Simulation summary

| Compound | Symmetry | Case | Method | Remark | Calculated band gap [eV] | measured |
|---|---|---|---|---|---|---|
| Ir4Mn | C2/m | - | vdW-DF-C09 | - | 0.0 | - |
| Zr2Pd2InP | I-42d | - | DD-r2SCANH | - | 0.7 | - |
| LiAgAl2Sn2Se8 | Imm2 | - | evGW0@PBEsol | - | 0.6 | - |
| KGdTe2 | R-3m | under uniaxial strain of +1% in the [1-100] direction | HSE06 | doubtful: the differences between the cells may be largely numerical noise or rounding | 1.7 | - |
| Hf2Ge | I4/mcm | under biaxial strain of +1.6% in the (110) plane | HSE06 | - | 0.0 | unstrained Hf2Ge (I4/mcm): band gap = 0 eV (metallic, no gap) |
| Ga2Se2Te | I4_1md | under biaxial strain of -1% in the (100) plane | PBEsol+D3(BJ) | doubtful: the result may owe much to the strain of another method's geometry | 1.7 | - |
| Pt2Al | P6_3/mmc | - | HLE17 | - | 0.0 | - |
| LiNbPt2 | P4/mmm | - | BEEF-vdW | - | 0.0 | - |
| Ti3MoAl2 | P-3m1 | ε = +1.5% along [0001], all other strain components zero | r2SCAN+rVV10 | - | 0.0 | - |
| Ca2Ir4InGe3 | P-4m2 | - | rev-vdW-DF2 | - | 0.0 | - |
| NaBa2O6At | Fm-3m | -3.6% uniaxial strain along [001] | DSH | - | 4.5 | - |
| HfZr2Pd4As4 | Pm | +1.5% uniaxial strain along [001] | r²SCAN | - | 0.0 | - |